Simulation summary

When CoAlO3 (R-3) (no spin) is calculated with DFT-r2SCAN, the theoretical smallest valence-to-conduction band separation at the same k-point is 2.15 eV.
When cesium strontium iodide (CsSrI3) (Cmcm) is calculated with DFT-HSE06, the theoretical smallest valence-to-conduction band separation at the same k-point is 4.91 eV.
Measurements on Lu2O2S (P-3m1) find an optical gap of 4.48 eV (at an unstated temperature, by diffuse reflectance, on a powder). We ran DFT-HSE06 on Lu2O2S (P-3m1) and found that its theoretical smallest valence-to-conduction band separation at the same k-point is 4.26 eV and its theoretical band gap with SOC is 4.13 eV.
We ran DFT-HSE06 on ordered In1.5Ga0.5O3 (Ia-3) and found that its theoretical smallest valence-to-conduction band separation at the same k-point is 2.88 eV.
We ran DFT-HSE06 on AlGe2Mg2P5 (I-4) and found that its theoretical smallest valence-to-conduction band separation at the same k-point is 2.16 eV and its theoretical band gap with SOC is 2.15 eV.
When lithium tin phosphide (LiSnP) (R3m) is calculated with DFT-HSE06, the theoretical smallest valence-to-conduction band separation at the same k-point is 2.04 eV.
When SSr (Fm-3m) is measured, the smallest direct gap is 4.83 eV (NaCl structure, 2 K, at X) and the band gap is 4.1 eV (298 K). We ran DFT-HSE06 on rocksalt SSr and found that its theoretical smallest valence-to-conduction band separation at the same k-point is 3.96 eV and its theoretical band gap with SOC is 3.40 eV.
When As2Cl9Rb2Tl (P-3m1) is calculated with DFT-HSE06, the theoretical smallest valence-to-conduction band separation at the same k-point is 3.07 eV.
When AlBaCuNa2Si3 (Pmn21) is calculated with r2SCANh, the theoretical smallest valence-to-conduction band separation at the same k-point is 0.82 eV, the theoretical band gap with SOC is 0.77 eV, the calculated density is 3.08 g cm⁻³ and the energy relative to competing phases is 75 meV per atom.
When Mg2GaSbN4 (Pc) is calculated with DFT-HSE06, the theoretical smallest valence-to-conduction band separation at the same k-point is 2.92 eV and the theoretical band gap with SOC is 2.93 eV.
When AsLuO3 (Pnma) is calculated with DFT-HSE06, the theoretical smallest valence-to-conduction band separation at the same k-point is 4.49 eV and the theoretical band gap with SOC is 3.95 eV.
When PRhSe (P213) is calculated with DFT-HSE06, the theoretical smallest valence-to-conduction band separation at the same k-point is 2.13 eV and the theoretical band gap with SOC is 1.82 eV.
When Ag2BaS4Si (I-42m) is measured, the smallest direct gap is 2.7 eV (powder, diffuse reflectance). We ran DFT-HSE06 on Ag2BaS4Si (I-42m) and found that its theoretical smallest valence-to-conduction band separation at the same k-point is 2.63 eV and its calculated density is 4.55 g cm⁻³.
We ran DFT-HSE06 on GdBiV5O14(AsO4) (C2) and found that its theoretical smallest valence-to-conduction band separation at the same k-point is 3.97 eV.
When SiS2 (C2/c) is calculated with DFT-HSE06, the theoretical smallest valence-to-conduction band separation at the same k-point is 2.97 eV.
We ran DFT-HSE06 on Li3SiS (R-3m) and found that its theoretical smallest valence-to-conduction band separation at the same k-point is 2.40 eV.
When C3La2N6 (R-3c) is calculated with DFT-HSE06, the theoretical smallest valence-to-conduction band separation at the same k-point is 5.00 eV, the theoretical band gap with SOC is 4.94 eV, the calculated density is 3.11 g cm⁻³ and the energy relative to competing phases is 21 meV per atom.
We ran DFT-HSE06 on Ac2MgN4Si (P21/m) and found that its theoretical smallest valence-to-conduction band separation at the same k-point is 2.30 eV and its theoretical band gap with SOC is 2.15 eV.
Measurements on V2O5 (Pmmn) find a smallest direct gap of 2.3 eV (powder, diffuse reflectance). We ran DFT-HSE06 on V2O5 (P321) and found that its theoretical smallest valence-to-conduction band separation at the same k-point is 3.45 eV.
We ran DFT-HSE06 on Na2Mg2NiGa4Al18Ti2O41 (Cm) and found that its theoretical smallest valence-to-conduction band separation at the same k-point is 2.99 eV.
When Gd13Sc3O24 (R-3) is calculated with DFT-HSE06, the theoretical smallest valence-to-conduction band separation at the same k-point is 5.22 eV and the theoretical band gap with SOC is 5.19 eV.
When ZrO2 (monoclinic, P21/c) is measured, the smallest direct gap is 5.3 eV (electron energy loss spectroscopy). We ran DFT-HSE06 on zirconium oxide (ZrO2) (P21/m) and found that its theoretical smallest valence-to-conduction band separation at the same k-point is 5.89 eV.
When BaLaMgRuO6 (I-4) is calculated with DFT-HSE06, the theoretical smallest valence-to-conduction band separation at the same k-point is 2.60 eV.
In the lab, Al2S3 (P61) shows a band gap of 4.1 eV (α, 300 K) and a density of 2.32 g/cm³ (single crystal). We ran HSEsol on hexagonal alpha-Al2S3 and found that its theoretical smallest valence-to-conduction band separation at the same k-point is 3.94 eV, its calculated density is 2.35 g cm⁻³ and its energy relative to competing phases is 42 meV per atom.